Computed values

Ga2SeS (P3m1), biaxially strained by -3% in the (0001) plane / PBE+D3(BJ) (remark: doubtful) / average electron effective mass 0.61 m₀
Ga3SbAs2 (I-4m2) / LDA / elastic constant C44 49.98 GPa / Poisson's ratio ν_H in the Hill approximation 0.244 / Vickers hardness (empirical model) 6.058 GPa / v_L (polycrystal) 4.625 km s⁻¹ / transverse wave speed c_T in a polycrystalline solid 2.691 km s⁻¹ / θ_D from elastic constants 308.1 K
Cu6AlGa (Pmm2), constrained to the Cu6AlSn lattice / PW91 / calculated band gap 0.00 eV
wurtzite InN (P63mc), +1.5% biaxial strain in the (0001) plane / LAK / calculated band gap 0.15 eV [experiment: unstrained InN (wurtzite, P63mc): band gap 0.7 eV (298 K, approximate)]
CaCdF4 (P4/mmm) / PBE / a-axis lattice constant 3.886 angstrom / lattice parameter c 5.494 angstrom / mass per unit volume 4.573 g cm⁻³ / average nearest-neighbour interatomic distance 2.379 angstrom / shortest F nearest-neighbour distance 2.379 angstrom / longest F bond length in the first coordination shell 2.380 angstrom
CrGa4 (Im-3m) / PBEsol / mean atomic volume 17.5 A^3/atom
BaSrHf2O6 (P4/mmm), biaxially strained by -1% in the (001) plane / PBE / average electron effective mass 0.48 m₀
La2RuTiO6 (Fm-3m), P = 10 GPa / LDA / mean atomic volume 11.2 A^3/atom
Pd2Au2In3Sn (Amm2), uniaxial strain ε = -1.2% along [001] / PBEsol / mean atomic volume 19.5 A^3/atom
Ge5Si11 (Pm), biaxially strained by +1% in the (001) plane / GLLB-SC / average electron effective mass 0.28 m₀
Si4GeSn3 (Cm), +1% uniaxial strain along [100] / r2SCAN / longest Si bond length in the first coordination shell 2.599 angstrom / mean ε_trans -0.221 %
trigonal tellurium / r2SCAN+D3(BJ) / mean atomic volume 34.1 A^3/atom [experiment: volume 33.99 Å³/atom (diffraction)]
Ni3B (trinickel boride) (Pnma) / r2SCAN / a-axis lattice constant 5.150 angstrom / b-axis lattice constant 6.557 angstrom / lattice parameter c 4.341 angstrom / mass per unit volume 8.469 g cm⁻³ / average nearest-neighbour interatomic distance 2.009 angstrom [experiment: a = 5.222, b = 6.617, c = 4.392 Å (polycrystal, 293 K, Guinier powder X-ray diffraction, on the paper's own axes), density 8.17 g/cm³ (298 K)]
HfZrN2 (C2) / LAK / N(E) within ~0.4 eV of E_F 0.297 states/eV per atom
CsSnI2Br perovskite (P4/mmm), uniaxial strain ε = -2% along [100] / PBEsol / uniaxial stress (tension positive) -0.859 GPa
Pb3HfTi2O9 (P4mm) / PBE (remark: doubtful) / lattice parameter c 13.74 angstrom
ScBiSb2Se2Te4, isolated sheet, uniaxial strain of +3% parallel to the shortest primitive vector / LDA (remark: doubtful) / IP 5.77 eV
PtPdSi2 (Pmc2_1) / PET-OMat-S (machine-learned potential) / modulus of rigidity (Hill average) 61.05 GPa / polycrystalline Young's modulus (Hill) 162.3 GPa / Poisson's ratio ν_H in the Hill approximation 0.330 / v_L (polycrystal) 4.958 km s⁻¹ / transverse wave speed c_T in a polycrystalline solid 2.500 km s⁻¹ / θ_D from elastic constants 336.9 K
NbWSe4, sheet / PBEsol / vacuum work function 5.40 eV
MnFe3B4 (Pm), biaxially strained by +1% in the (001) plane / PBEsol / magnetic moment per atom 0.66 μB per atom
Sn3Ge5 (Cm) / RPBE (remark: doubtful: it includes the strain energy of another functional's geometry) / ΔE_f 0.06 eV/atom
Ni2CuZn3 (P4/mmm), +2% biaxial strain in the (110) plane / PBEsol / mean atomic volume 12.0 A^3/atom
BaSr2O3 (P-3m1) / PBEsol (remark: without LO-TO splitting) / maximum zone-center phonon frequency (no LO-TO splitting) 424 1/cm
TiPS3, sheet / r2SCAN (remark: doubtful) / magnetic moment per atom 0.20 μB per atom
ScBi2GaO6 (R-3) / PBEsol (remark: doubtful) / average electron effective mass 0.53 m₀
AlB4N3As2 (Cm) / PET-OMAD-S+D3(BJ) (machine-learned potential) / mean atomic volume 12.5 A^3/atom
zinc-blende cadmium telluride (F-43m), uniaxial strain ε = +1.2% along [001] / B3LYP+D3(BJ) (remark: doubtful: it includes the strain energy of another functional's geometry) / strain energy E_s 0.172 meV per atom
zinc-blende gallium antimonide / PBE / mean atomic volume 30.0 A^3/atom
Cu2CdSnO4 (C2/m), +2% biaxial strain in the (001) plane / PET-MAD-S 1.6 (machine-learned potential) / strain energy E_s 8.077 meV per atom / mean biaxial stress (tension positive) 4.575 GPa
ZnHgBr4, isolated sheet, +1.2% in-plane biaxial strain / HSE06@PBE / electron affinity χ 4.36 eV
Fe2Co2PtNi3 (Pmm2), -0.8% uniaxial strain along [100] / SevenNet-0 (machine-learned potential) / strain energy E_s 0.138 meV per atom / uniaxial stress (tension positive) -0.473 GPa
antiperovskite Ca3NBi (Pm-3m) / LDA / calculated band gap 0.27 eV